Computed values

Formula  Symmetry  Case  measured  Functional  Remark  Result
Ni₃Co₃FeMn  P4̄m2, No. 115  -  -  SCAN  doubtful: it includes the strain energy of another functional's geometry  heat of formation -0.10 eV per atom
LaCeBr6  P-6  +3% uniaxial strain along [0001], other dimensions held  -  DFT (PBE)  doubtful  energy relative to the unstrained structure 5.093 meV per atom
antifluorite rubidium sulfide  Fm3̄m, No. 225  biaxially strained by -1% in the (001) plane  -  r2SCAN meta-GGA  -  energy relative to the unstrained structure 0.852 meV per atom; direction-averaged in-plane stress σip (positive for tension) -0.331 GPa
InLiPt₂  P4/mmm, No. 123  keeping the Pt₂CuIn lattice  -  r2SCAN meta-GGA  -  average DOS within approximately ±0.2 eV of the Fermi level 0.289 states/eV per atom; average vF 8.710 10⁵ m/s
full-Heusler Co₂FeGe  -  -  a = 5.738 Å (298 K)  DFT (PBEsol)  -  calculated density 8.998 g/cm^3; average nearest-neighbour interatomic distance 2.453 Å; cell parameter a 5.666 Å; average Ge-site bond length (8 nearest neighbors) 2.453 Å
ZnTi₃  Pmm2, No. 25  biaxially strained by -1.5% in the (001) plane  -  DFT (PBEsol)  -  volume 15.6 Å3/atom
LiNa₅S₆  Amm2, No. 38  (010) plane strained biaxially by +2.4%, remaining dimensions unchanged  -  DFT (PBEsol)  -  electron effective mass m* 0.36 m0
W₂TeO₉  Cmmm, No. 65  +1.5% [100]/[001] shear strain  -  DFT-LDA  -  hole effective mass (harmonic mean over directions) 1.681 m0
Ge₂Si₃C₃Sn₂  P3m1, No. 156  -  -  MS2  -  average DOS within approximately ±0.2 eV of the Fermi level 0.160 states/eV per atom
Y2TiAlO6  Fm-3m  -  -  PET-OMat-S (machine-learned potential)  -  volume 11.0 Å3/atom
LaNbO4  I41/a  at 9 GPa  LaNbO4 (C2/c) at ambient pressure: volume 13.95 Å³/atom (diffraction)  r2SCAN+D3(BJ)-ATM  -  volume 13.1 Å3/atom
Hg₃SSeTe  P3m1, No. 156  -  -  DFT (PBE)  -  bulk elastic modulus 40 GPa